DFT results

Q: What does PBEsol give for CaCu5-type LaCo5 (space group P6/mmm) (+1.6% biaxial strain in the (11-20) plane)?
A: The net magnetization is 1.13 Bohr magnetons per atom.
As measured, unstrained LaCo5 (P6/mmm) has a saturation moment per atom of 1.41 μB (4.2 K, magnetization).

Q: What does r2SCAN give for tetragonal Ba2 Cr2 O7 Sr1 (space group #139)?
A: The net magnetization is 0.33 Bohr magnetons per atom.

Q: What does PBE give for monoclinic Ag3 Nb1 O4 (space group #15) (remark: doubtful)?
A: The orientationally averaged effective hole mass (harmonic average) is 1.914 m0.

Q: What does LDA give for MgCdSeTe (space group Pmm2)?
A: The atomic volume is 29.9 A^3/atom.